Simulation summary

formula  symmetry  system  experiment  functional  remark  ionization potential (IP) [eV]
ZrHf₄S₄Se₆  Cm, No. 8  sheet, 1-layer slab  -  optB88-vdW  -  6.1
TiCs₂F₆  Fm3̄m, No. 225  (110) facet, thickness t = 9.5 Å  -  GGA-PBEsol  -  8.3
Ge2SSe  P21/c  sheet, 1 layer  Ge2SSe (alloy, Pnma): ionisation energy 5.6 eV (XPS)  r2SCAN+rVV10  doubtful: it relaxed to a cell whose proportions differ from the given one's by over 8%  5.3
BeRbCl₃  Cmc2₁, No. 36  (010) facet, thickness t = 20.6 Å  -  HSE06  -  7.7
Sc₂S₂Se  Immm, No. 71  (100) facet, thickness t = 7.4 Å  -  GAM  -  5.2
In₃ScY₂Se₆  C2/m, No. 12  (010) facet, thickness t = 12.0 Å  -  HSE06  -  4.1
alpha-VAgO₃  C2/c, No. 15  (001) facet, thickness t = 7.9 Å  -  r²SCAN  -  6.9
In₂Co  I4/mcm, No. 140  (101) facet, thickness t = 4.2 Å  -  r²SCAN  -  4.2
SnSe₂  -  sheet  -  TASK  -  6.5
Al₂SrTe₄  I422, No. 97  (100) facet, thickness t = 8.2 Å  -  HSE06  -  6.2
SnGeS2Se2  Cm  sheet, 1 layer  -  rev-vdW-DF2  doubtful  6.0
InAg₂ScO₄  P3̄m1, No. 164  (101̄0) facet, thickness t = 11.2 Å  -  r²SCAN  -  5.6
rock-salt NaCl  Fm3̄m, No. 225  (001) facet, thickness t = 8.4 Å  NaCl (Fm-3m): ionisation energy 9 eV  GGA-PBEsol  -  6.7
SnSi₄C  Imm2, No. 44  (100) facet, thickness t = 3.6 Å  -  LDA  -  5.1
YFBr₂  Immm, No. 71  sheet, 1-layer slab  -  r²SCAN  -  7.8
HPbOI  Pnma  (010) surface, 10.4 Å film  -  sX-LDA  -  5.9